Calculated properties

Q: What does r²SCAN-L give for tetragonal MgPt2In (I4/mmm, no. 139) (under biaxial strain of +3% in the (001) plane)?
A: The atomic volume is 17 Å3/atom.

Task: estimate the BLYP result for orthorhombic NaIn2Cl3 (Immm, no. 71) (remark: doubtful: it relaxed to a cell whose proportions differ from the given one's by over 8%).
Answer: atomic volume 32 Å3/atom

Task: estimate the r²SCAN result for tetragonal MoRu2Si (P4/mmm, no. 123).
Answer: atomic volume 13 Å3/atom

Task: estimate the GGA-PBEsol result for chalcopyrite AgAlSe2.
Answer: atomic volume 24 Å3/atom
Measurements on it find a volume of 23.83 Å³/atom (diffraction).

Task: estimate the r²SCAN result for rhombohedral Cu5In (R32, no. 155).
Answer: atomic volume 13 Å3/atom

Q: What does r²SCAN give for orthorhombic GeSi4C5 (Imm2, no. 44)?
A: The atomic volume is 11 Å3/atom.

Task: estimate the GGA-PBEsol result for tetragonal AgV2Ga4 (I4/mmm, no. 139).
Answer: atomic volume 15 Å3/atom

Q: What does r²SCAN give for orthorhombic SbBPAs (Pmm2, no. 25)?
A: The atomic volume is 22 Å3/atom.